DFT results

At the r2SCAN meta-GGA level, lithium disulfide in P42/mnm shows a computed band gap of 2.0 eV.
According to GW (G0W0@r2SCAN), Zn2(AsO3)(OH) in P1 has a computed band gap of 6.3 eV.
According to r2SCAN meta-GGA, Zr4TlC3 in R-3m has a computed band gap of 0.0 eV.
At the DD-RSH-CAM with spin-orbit coupling level, CsZnAs in Cmce shows a computed band gap of 1.7 eV.
According to r2SCAN+rVV10, CsIn3Bi in P4/nmm has a computed band gap of 0.0 eV.
According to HSE06 hybrid DFT, ZrTaN3 in C2/m has a computed band gap of 1.2 eV.
At the GW (G0W0@r2SCAN) level, Rb3GeS3 in C2/m (start: r²SCAN) shows a computed band gap of 4.3 eV.
At the HSE06 hybrid DFT level, zirconium tetrachloride in P2/c shows a computed band gap of 4.9 eV.
At the r2SCAN meta-GGA level, Na5LuW4O16 in P2/m shows a computed band gap of 5.0 eV.
According to HSE06 hybrid DFT, TlSbO3 in R-3 has a computed band gap of 3.8 eV.
According to HSE06 hybrid DFT, CaInSnH in P3m1 has a computed band gap of 0.5 eV.
According to HSE06 hybrid DFT, ZnIBr in Pmmn has a computed band gap of 3.2 eV.
According to DD-r2SCANH with spin-orbit coupling, LiIn4F5 in I4/m has a computed band gap of 1.6 eV.
At the r2SCAN+rVV10 level, K2TiNiH6 in P4/mmm shows a computed band gap of 0.0 eV.
According to r2SCAN+rVV10, Ba4Sb2O in I4mm has a computed band gap of 0.9 eV.
According to DD-RSH-CAM with spin-orbit coupling, Cs2Sn2O3 in Pm-3m has a computed band gap of 3.2 eV.
According to G0W0 with spin-orbit coupling, Rb2ZrS3 in Cmcm has a computed band gap of 3.4 eV.
According to r2SCAN+rVV10, La2Ge2Br in R-3m has a computed band gap of 0.0 eV.
According to r2SCAN+rVV10, CsBiSnSe3 in P3m1 has a computed band gap of 0.7 eV.
When BiI3 (R-3) is measured, the band gap is 1.7 eV. At the HSE06 hybrid DFT level, BiI3 in R-3c shows a computed band gap of 1.9 eV.
Experiment gives ZnCN2 (I-42d) a band gap of 4.32 eV (indirect gap). According to HSE06 hybrid DFT, ZnCN2 in I-42d has a computed band gap of 4.9 eV.
At the r2SCAN meta-GGA level, K3Si3B2O10Cl in C2 shows a computed band gap of 5.7 eV.
At the HSE06 hybrid DFT level, calcium bromide in Pnma shows a computed band gap of 5.0 eV.
According to HSE06 hybrid DFT, AgZnVO4 in I-4 has a computed band gap of 3.7 eV.
According to HSE06 hybrid DFT, Sn2(BO3)Br in P321 has a computed band gap of 3.3 eV.
At the HSE06 hybrid DFT level, TlTaBr6Cl2 in P-1 shows a computed band gap of 2.5 eV.
At the r2SCAN+rVV10 level, GeF3 in R-3 shows a computed band gap of 4.8 eV.
According to r2SCAN+rVV10, CsAuP in C2/m has a computed band gap of 0.4 eV.
At the r2SCAN meta-GGA level, yttrium titanium tantalate in P21/c shows a computed band gap of 3.7 eV.
At the HSE06 hybrid DFT level, arsenous acid in R3c shows a computed band gap of 5.7 eV.
Measurements on LaPt2 (Fd-3m) find a band gap of 0 eV (a metal, no gap). At the r2SCAN meta-GGA level, C15 LaPt2 shows a computed band gap of 0.0 eV.
According to DD-RSH-CAM with spin-orbit coupling, KNaTl2Cl6 in R3 has a computed band gap of 4.3 eV.